Simulation summary

| Crystal | Symmetry | Case | experiment | Theory | Mean atomic volume [Å^3/atom] |
|---|---|---|---|---|---|
| cubic Laves phase SrPd<sub>2</sub> | Fd-3m | - | volume = 19.77 Å³/atom (diffraction) | PET-OMat-S (machine-learned potential) | 20.8 |
| tetragonal C1 O4 Zr1 | I4<sub>1</sub>/amd | - | - | PET-OMAD-S (machine-learned potential) | 9.3 |
| trigonal Be2 Cu3 Zn1 | P-3m1 | - | - | DFT-LDA | 10.1 |
| rhombohedral N2 Na1 Ta1 | R-3m | -0.8% isotropic strain within the (11-20) plane | - | DFT (r2SCAN) | 11.7 |